DFT results

Crystal; Space group; Theory; Volume [Å^3/atom]; measured
Na2Sc24Sb6N21; C2/m; r²SCAN; 14.2; -
ErNiSi; Pnma; r²SCAN; 16.4; -
Na3Li(C2O4)2; P-1; r2SCAN+rVV10; 10.9; -
Tm2O2Te; I4/mmm; r²SCAN; 18.2; -
LuHO; F-43m; r²SCAN; 11.3; -
Nb2Te; P4/nmm; r2SCAN+D4; 21.8; -
MnAs; P63/mmc; r²SCAN; 17.9; MnAs (Pnma): volume 16.73 Å³/atom (diffraction)
ScNiAs; F-43m; HSE06; 16.2; -